According to r2SCAN+D3(BJ)-ATM, NaLa₂RuO₆ [P2₁/c] (remark: not the ground state) has a maximum atom-resolved spin moment of 1.768 μ_B. In experiments on it, the ordered moment is 1.87 μB (monoclinic double perovskite, for Ru, 4 K, neutron powder diffraction).

At the r2SCAN level, Pb substituting for Ag in AgTl2AsSe4 [P1] (1 in 4) shows a unit-cell parameter a of 6.509 Å, a lattice constant b of 6.714 Å, a c of 6.850 Å, an average nearest-neighbor distance at the 3-coordinate dopant site of 2.960 Å and a ΔV_atom/V_atom of 2.499 %.

According to HSE06, P incorporated on the S sublattice in Cd₃SSe₂ [Cc] (sublattice concentration 1/6) (remark: doubtful: a missing or small moment may come from starting with too little spin, or none) has a calculated max. energy gap near EF of 1.390 eV, a calculated HOMO-LUMO energy gap ΔEHL of 0.000 eV, a total spin magnetic moment of the cell of 0.000 μ_B and a maximum atom-resolved spin moment of 0.000 μ_B.

At the mBEEF level, SrPdGa₂ (112̄0) [R3̄m] (film 8.6 angstroms in thickness) (remark: doubtful: it includes the strain energy of another functional's geometry) shows a surface energy of 0.89 J m-2.